DFT results

RuRh₃Co₂ (C2/m) was studied in GGA-PBE, where its N(E) within ~0.2 eV of EF equals 1.431 states/eV per atom, its spin polarization around the Fermi energy equals 0.37 % and its largest on-site spin moment equals 1.265 μB.
Cd3Zn5 (Pmm2) (at 12 GPa) was studied in r²SCAN, where its N(E) within ~0.2 eV of EF equals 0.205 states/eV per atom.
MoAs₂ (C2/m) was studied in LDA, where its N(E) within ~0.2 eV of EF equals 0.339 states/eV per atom.
Experiment gives unstrained MnGe (B20 cubic, P213) an ordered moment of 1.83 μB (for Mn, 10 K, neutron powder diffraction). Within GGA-PBE, MnGe (P213) (+1.5% biaxial strain in the (001) plane) is found to have a N(E) within ~0.2 eV of EF of 0.386 states/eV per atom, a spin polarization around the Fermi energy of -40.28 % and a largest on-site spin moment of 2.353 μB.
Within GFN1-xTB (tight binding), beta-tin Ge is found to have a N(E) within ~0.2 eV of EF of 0.407 states/eV per atom, a Fermi velocity averaged over the Fermi surface of 12.69 10⁵ m/s and an energy relative to the diamond cubic phase of 457.9 meV atom⁻¹.
Th₂Au (I4/mcm) was studied in r²SCAN, where its N(E) within ~0.2 eV of EF equals 1.149 states/eV per atom.
Ru2NiGe2Si (P3m1) (at 6 GPa) was studied in optB88-vdW, where its N(E) within ~0.2 eV of EF equals 0.950 states/eV per atom.
In the lab, CrSe (P63/mmc) shows an ordered moment of 2.9 μB (powder, for Cr, in the basal plane, neutron diffraction). CrSe (P6₃/mmc) was studied in BLYP, where its N(E) within ~0.2 eV of EF equals 1.384 states/eV per atom, its Fermi velocity averaged over the Fermi surface equals 2.322 10⁵ m/s and its largest on-site spin moment equals 3.350 μB.
Within r²SCAN, CoNi₄Cu₅ (P6̄m2) (remark: doubtful) is found to have a N(E) within ~0.2 eV of EF of 1.083 states/eV per atom.
Within PBEsol+D3(BJ)+SOC, PTaC2 (R3m) is found to have a N(E) within ~0.2 eV of EF of 0.639 states/eV per atom and a Fermi velocity averaged over the Fermi surface of 2.641 10⁵ m/s.
Sc4IrCuAl2 (R-3m) (+1% biaxial strain in the (0001) plane, other dimensions held) was studied in GGA-PBE, where its N(E) within ~0.2 eV of EF equals 0.608 states/eV per atom, its strain-induced change in total energy equals 2.530 meV atom⁻¹ and its average in-plane stress (σxx + σyy)/2 (tensile > 0) equals 2.274 GPa.
TaSi (P6₃/mmc) (under 4.5 GPa pressure) was studied in GGA-PBEsol, where its N(E) within ~0.2 eV of EF equals 0.791 states/eV per atom.
Within LDA, SnCSi (Cm) is found to have a N(E) within ~0.2 eV of EF of 0.252 states/eV per atom.
Hf₂Pd (I4/mmm) (in the Hf₂Cu lattice) was studied in RPBE, where its N(E) within ~0.2 eV of EF equals 0.758 states/eV per atom and its Fermi velocity averaged over the Fermi surface equals 3.831 10⁵ m/s.
Within GGA-PBE, tetragonal Bi₂Pd is found to have a N(E) within ~0.2 eV of EF of 0.425 states/eV per atom and a Fermi velocity averaged over the Fermi surface of 8.633 10⁵ m/s.
Within GGA-PBEsol, Hf₃Al₅ (Pmmm) is found to have a N(E) within ~0.2 eV of EF of 0.479 states/eV per atom.
When CrAs (orthorhombic MnP-type, Pnma) is measured, the ordered moment is 1.7 μB (powder, for Cr, neutron diffraction). Within LDA, NiAs-type CrAs (P63/mmc) is found to have a N(E) within ~0.2 eV of EF of 0.635 states/eV per atom, a Fermi velocity averaged over the Fermi surface of 3.597 10⁵ m/s, a spin polarization around the Fermi energy of 22.53 % and a largest on-site spin moment of 2.230 μB.
Hf₂Ni₂Sn (P4/mbm) (+0.5% strain applied along the [001] axis) was studied in GGA-PBE, where its N(E) within ~0.2 eV of EF equals 0.436 states/eV per atom, its strain-induced change in total energy equals 0.155 meV atom⁻¹ and its tension-positive uniaxial stress equals 0.582 GPa.
A sheet of NbS2 was studied in GGA-PBEsol, where its N(E) within ~0.2 eV of EF equals 0.878 states/eV per atom and its in-plane ⟨Y2D⟩ equals 93.79 N/m.
Within LAK, NaAlPb (P4/nmm) (remark: doubtful) is found to have a N(E) within ~0.2 eV of EF of 0.178 states/eV per atom.
Within GGA-PBE, WRh3 (P63/mmc) is found to have a N(E) within ~0.2 eV of EF of 0.775 states/eV per atom.
Within r²SCAN, Co₂PI (P6̄m2) (in the Mn₂PI lattice) is found to have a N(E) within ~0.2 eV of EF of 0.424 states/eV per atom, a Fermi velocity averaged over the Fermi surface of 3.438 10⁵ m/s, a spin polarization around the Fermi energy of 84.22 % and a largest on-site spin moment of 1.855 μB.
Within GGA-PBE, HfZrC₂ (R3̄m) (in the HfTiC₂ lattice) is found to have a N(E) within ~0.2 eV of EF of 0.138 states/eV per atom.
B2 LuAg was studied in LDA, where its N(E) within ~0.2 eV of EF equals 0.549 states/eV per atom and its Fermi velocity averaged over the Fermi surface equals 6.124 10⁵ m/s.